| Formula | Symmetry | Method | low-frequency dielectric constant | observed |
|---|---|---|---|---|
| kesterite ZnAg$_2$SiS$_4$ | - | r2SCAN+rVV10 | 8.4 | - |
| ZnCu$_2$GeTe$_2$S$_2$ | C2, No. 5 | r2SCAN | 14.3 | - |
| cristobalite-type boron phosphate | I$\bar{4}$, No. 82 | r2SCAN0 | 4.5 | - |
| strontium thioaluminate (SrAl$_2$S$_4$) | Fddd, No. 70 | r2SCANh | 7.7 | - |
| CuPt-ordered AlGaAs$_2$ | - | HSEsol | 11.3 | - |
| CaMnO2 | R-3m | r2SCAN, with HSE06's ε∞ | 21.0 | - |
| Y2HfO5 | Pnma | r2SCAN | 19.4 | - |
| V$_4$CrFe$_3$O$_{16}$ | P2/m, No. 10 | r2SCAN+U, with HSE06's ε∞ | 12.9 | - |
| FeLa$_3$O$_6$ | Cmc2$_1$, No. 36 | r2SCAN, with HSE06's ε∞ | 17.3 | - |
| Ag$_2$CaSiSe$_4$ | I222, No. 23 | r2SCANh | 15.0 | - |
| Mn$_2$HgCuO$_6$ | C2/m, No. 12 | r2SCAN+U, with HSE06's ε∞ | 9.4 | - |
| MgCrP2O7 | C2 | r2SCAN+U, with HSE06's ε∞ | 11.7 | - |
| monoclinic lanthanum niobate | - | r2SCANh | 23.4 | static permittivity = 19.3 (powder, microwave dielectric measurement) |
| AgInSnSe4 | I-4 | r2SCAN+rVV10 | 10.9 | - |
| montroydite (mercuric oxide) | - | r2SCANh | 8.9 | static permittivity = 9.4 (298 K, yellow form, at 100 kHz) |
| MoLuO$_4$ | C2/c, No. 15 | r2SCAN+U, with HSE06's ε∞ | 19.5 | - |
| Zn2Zr3O8 | P63mc | r2SCANh | 19.4 | - |
| gallium(III) telluride (Ga$_2$Te$_3$) | Cc, No. 9 | r2SCAN | 13.0 | - |
| lithium niobite (LiNbO$_2$) | - | HSE06 | 15.0 | - |
| K$_3$ScB$_2$O$_6$ | P$\bar{3}$m1, No. 164 | r2SCAN0 | 7.3 | - |
| La$_4$Ba$_3$O$_9$ | R3, No. 146 | HSE06 | 30.3 | - |
| Mg$_2$AsN$_3$ | Cmc2$_1$, No. 36 | r2SCAN | 8.6 | - |
| Mg3ZnTe4 | P-43m | r2SCAN+rVV10 | 8.0 | - |
| Ag2S | Cmcm | HSEsol | 9.6 | Ag2S (P21/c): static permittivity = 10 (300 K) |